First-principles data

| Compound | Symmetry | System | Method | Remark | Result | observed |
|---|---|---|---|---|---|---|
| hexagonal Cd2ZnS3 | P63mc | - | WC | - | calculated minimum direct band gap 1.109 eV | - |
| RbLaO2 | R-3m | on the lattice of KLaO2 | HSE06 | - | calculated minimum direct band gap 4.702 eV | - |
| rhombohedral Ga2AlBP4 | R3m | -1.5% isotropic strain within the (11-20) plane | HSE06 | - | calculated minimum direct band gap 1.572 eV | - |
| tetragonal ordered Mg0.5Zn0.5O | P4/nmm | -2% isotropic strain within the (001) plane | DD-RSH-CAM | - | calculated minimum direct band gap 6.161 eV | Mg0.5Zn0.5O (alloy, P63mc): band gap 4.5 eV (film) |
| rhombohedral CaHgAsCl | R-3m | - | r2SCAN+D4 | - | calculated minimum direct band gap 0.229 eV | - |
| hexagonal MgMoN2 | P63/mmc | - | DD-r2SCANH | - | calculated minimum direct band gap 2.248 eV | - |
| wurtzite ZnS | P63mc | +2% biaxial strain in the (10-10) plane | HSE06 | - | calculated minimum direct band gap 3.044 eV | unstrained ZnS (2H, P63mc): band gap 3.91 eV (2 K, gap at Gamma) |
| cubic RbCs2Bi | Fm-3m | - | LDA | doubtful: the gap is so narrow that the bands may be crossed or inverted | calculated minimum direct band gap 0.724 eV | - |
| TlAgS | P-6m2 | - | B3PW91 | - | calculated minimum direct band gap 1.175 eV | - |
| cubic ordered Ge0.125Si0.875 | P-43m | uniaxial strain ∥ [111]: +1.2% | GFN1-xTB (tight binding) | - | calculated minimum direct band gap 0.215 eV | - |
| tetragonal ordered Ga0.4Al0.6N | I4/mmm | external pressure of 8 GPa | r2SCAN | - | calculated minimum direct band gap 3.775 eV | Ga0.4Al0.6N (alloy, wurtzite, P63mc): band gap 4.72 eV (film, 295 K, optical transmission) |
| Ti2Pt2InSb | I-42d | - | TASK | - | calculated minimum direct band gap 1.024 eV | - |
| monoclinic ZrPt2Se5Te | Cm | - | r2SCAN+SOC | - | calculated minimum direct band gap 0.485 eV | - |
| tetragonal SrCu2O2 | I41/amd | +1.6% [110] uniaxial strain, lateral dimensions fixed | HSE06 | - | calculated minimum direct band gap 3.187 eV | unstrained SrCu2O2 (tetragonal, I41/amd): band gap 3.3 eV (direct) |
| orthorhombic In2Al2As3P | Pmm2 | - | LDA | - | calculated minimum direct band gap 0.706 eV | - |
| trigonal Be2CdZnS4 | P3m1 | - | HSE06 | - | calculated minimum direct band gap 2.994 eV; m_h* (harmonic average over directions) 0.625 m_e | - |
| corundum-type indium oxide | R-3c | under biaxial strain of +1.5% in the (11-20) plane, other dimensions fixed | DD-RSH-CAM+SOC | - | calculated minimum direct band gap 3.510 eV | unstrained In2O3 (cubic, Ia-3): band gap 2.8 eV (direct) |
| tetragonal Sr3Sc2Cu2O5Te2 | I4/mmm | - | DD-PBE0 | - | calculated minimum direct band gap 2.978 eV | - |
| orthorhombic tin monoxide | Pmn21 | - | mBEEF | - | calculated minimum direct band gap 2.373 eV | SnO (P4/nmm): smallest direct gap 2.5 eV |
| monoclinic Zn2HfO4 | C2/m | +0.5% isotropic strain within the (010) plane | HSE06 | - | calculated minimum direct band gap 4.518 eV; E_strained − E_unstrained 0.530 meV atom⁻¹; mean in-plane normal stress in the tension-positive convention 1.310 GPa | - |
| rhombohedral CaSnSe2 | R-3m | in the SrSnSe2 lattice | evGW@r2SCAN | - | calculated minimum direct band gap 1.724 eV | - |
| chalcopyrite BeSiAs2 | I-42d | - | evGW0@r2SCAN | - | calculated minimum direct band gap 1.693 eV | - |
| tetragonal MgAg2GeTe4 | I-42m | - | r2SCANh | - | calculated minimum direct band gap 0.871 eV | - |
| tetragonal lithium peroxide | P42/mnm | uniaxial strain ∥ [100]: -0.8% | HSE06 | - | calculated minimum direct band gap 5.950 eV; E_strained − E_unstrained 0.024 meV atom⁻¹; stress along the uniaxial loading direction (positive for tension) -0.091 GPa | unstrained LiO (P63/mmc): optical gap 3.0 eV (powder, 295 K, UV/Vis diffuse reflectance) |